{"compound": "cubic HfO2", "space_group": "Fm-3m", "system": "at 9 GPa", "method": "DFT-PBEsol", "calculated lowest direct band-gap energy E_dir [eV]": 3.767, "lab value": "HfO2 (monoclinic, P21/c) at ambient pressure: smallest direct gap = 5.61 eV (powder, 300 K, diffuse reflectance)"}
{"compound": "orthorhombic PbCdSSe", "space_group": "Pmm2", "method": "PET-OMat-S (machine-learned potential)", "B0 [GPa]": 28}
{"compound": "MnCoPd3Pt3", "space_group": "Pmm2", "system": "+2.25% shear strain between [010] and [100]", "method": "DFT-PBE", "electronic density of states near the Fermi level (within about 0.2 eV) [states/eV per atom]": 1.127, "electron spin polarization in an energy window around EF [%]": -32.97, "max. atomic spin moment ms [μ_B]": 3.861, "energy relative to the unstrained structure [meV/atom]": 2.509, "shear stress τ [GPa]": 2.421}
{"compound": "tetragonal Na2NiO2", "space_group": "I4/mmm", "method": "MACE-MPA-0 (machine-learned potential)", "remark": "not the ground state; without LO-TO splitting", "ω_max(Γ) [cm⁻¹]": 737}
{"compound": "tetragonal BaSnO2Te", "space_group": "P4/mmm", "method": "DFT-PBEsol", "calculated energy band gap [eV]": 0.00}
{"compound": "orthorhombic TiGe2", "space_group": "Immm", "method": "DFT (r2SCAN)", "electronic density of states at the Fermi level N(EF) [states/eV per atom]": 0.533, "mean magnitude of the group velocity on the Fermi surface [10⁵ m/s]": 6.312}
{"compound": "InGaPSb", "space_group": "R3m", "system": "+1.5% biaxial strain in the (0001) plane", "method": "PBE+D3(BJ)", "mean atomic volume [Å^3/atom]": 27.9}
{"compound": "monoclinic ScAlO3", "space_group": "C2/m", "system": "-3% uniaxial strain parallel to [010]", "method": "RPBE", "calculated lowest direct band-gap energy E_dir [eV]": 3.841}